First-principles data

Formula, Symmetry, Case, Functional, Result, experiment
Ba2Sr2Fe4O11, Cmmm, -, r2SCAN+U, mass density 5.82 g cm⁻³; energy relative to competing phases 17 meV atom⁻¹, -
orthorhombic K₂MgPdF₆, Pmma, -, r²SCAN, maximum on-site magnetic moment 1.24 μ_B; magnetization 0.00 T; min(E_non-FM) − E_FM -440 meV per magnetic atom, -
tetragonal ScNiAl, P4₁22, -, r²SCAN, shear modulus μ 66 GPa; Young's modulus of elasticity 167 GPa, -
3R-Gd₂Co₇, -, -, r²SCAN, formation energy per atom -0.08 eV atom⁻¹, -
TlLaHf2S6, Pmc21, -, r²SCAN, net magnetization 0.00 μB/atom, -
monoclinic Mn₅PtGa₃, C2/m, -, r²SCAN, maximum on-site magnetic moment 3.82 μ_B; magnetization 0.00 T; magnitude of the spin polarization at the Fermi level 0.0 %; min(E_non-FM) − E_FM -60 meV per magnetic atom, -
PrInN2, Pna21, temperature: 1200, "PET-OMat corrected by PBEsol, by classical dynamics at 300 K", linear thermal expansion coefficient at 300 K from molecular dynamics with a DFT-corrected potential 5.9 ppm/°C, -
cryolite-type Na₃InF₆, -, -, GGA-PBE, formation energy per atom -2.68 eV atom⁻¹, -
rhombohedral S, R3̄, -, HSE, calculated E_g (direct) 3.02 eV, -
monoclinic Be(HCO₃)(OH), P2₁, -, HSE, calculated E_g (direct) 8.06 eV; mass density 1.99 g cm⁻³; energy relative to competing phases 36 meV atom⁻¹, -
orthorhombic LuOCl, Pmmn, -, optB86b-vdW, net magnetization 0.00 μB/atom, -
orthorhombic CuMnSe₂, Pna2₁, -, r2SCAN+rVV10, mass density 5.24 g cm⁻³; energy relative to competing phases 59 meV atom⁻¹; cohesive energy 3.77 eV atom⁻¹; DOS(E_F) 0.38 per eV per atom, -
Mg2Cd3S5, R3m, -, r²SCAN, cell volume per atom 24.2 Å³/atom, -
orthorhombic SrLaLuO₄, Pmc2₁, -, r2SCAN+rVV10, mass density 7.22 g cm⁻³; energy relative to competing phases 24 meV atom⁻¹; cohesive energy 6.76 eV atom⁻¹, -
Li3Nb3Se2S4, P-62m, -, HSEsol, formation energy per atom -1.37 eV atom⁻¹, -
mohite (Cu₂SnS₃), -, -, r²SCAN, cell volume per atom 20.0 Å³/atom, volume = 20.11 Å³/atom (diffraction)